With HSE, we obtain for double perovskite MoNiBa₂O₆ a computed VBM–CBM gap of 3.16 eV.

With r²SCAN, we obtain for a (001)-oriented surface of YIr₄Ga₆ intermetallic (space group I4̄2m) (13.8-Å-thick slab) a computed VBM–CBM gap of 0.00 eV.

Calculations on a (100)-oriented surface of strontium gold phosphide SrAuP (space group I4₁md) (10.7-Å-thick slab) with HISS+SOC yield a computed VBM–CBM gap of 0.00 eV.

Measurements on bulk V (Im-3m) find a band gap of 0 eV (a metal, no gap). With HISS, we obtain for a (112̄0)-oriented V surface (space group Im3̄m) (10.7-Å-thick slab) a computed VBM–CBM gap of 0.00 eV.